Computed values

r²SCAN+D3(BJ)-ATM gives CdMgS2 [Pmn21] a static dielectric constant of 7.4. PBEsol gives Ca₄O₃F₂ [#12] a static dielectric constant of 9.9. PBEsol predicts that CsNa₂RhCl₆ [#148] (at 6 GPa) has a static dielectric constant of 5.2. PBEsol gives GeO2 [Ima2] (+1% uniaxial strain along [100]) a static dielectric constant of 4.5. As measured, unstrained GeO2 (phase not stated) has a static permittivity of 7.44 (in the basal plane, 298 K, infrared). r2SCAN predicts that BeMg₃Te₄ [#8] has a static dielectric constant of 7.9. PBEsol gives BiGaO₃ [#8] a static dielectric constant of 51.9. r2SCAN gives MgY2F8 [C2/m] (-1.5% uniaxial strain along [010]) a static dielectric constant of 8.1. PBEsol gives Cd2Si2P3Sb [C2] (on the lattice of Cd2Si2P3As) (remark: doubtful) a static dielectric constant of 14.6. r2SCAN gives CuInGeS₄ [#82] (+1% biaxial strain in the (100) plane) a static dielectric constant of 9.5. r2SCAN gives Rb₂AuCuSe₂ [#12] (+1% uniaxial strain along [100]) a static dielectric constant of 7.4. PBEsol predicts that GaAlTe2 [Pnma] (remark: doubtful) has a static dielectric constant of 26.4. PBEsol gives wolframite-type magnesium molybdate (at 4 GPa) a static dielectric constant of 14.5. As measured, MgMoO4 (C2/m) at ambient pressure has a static permittivity of 7 (polycrystal, microwave measurement).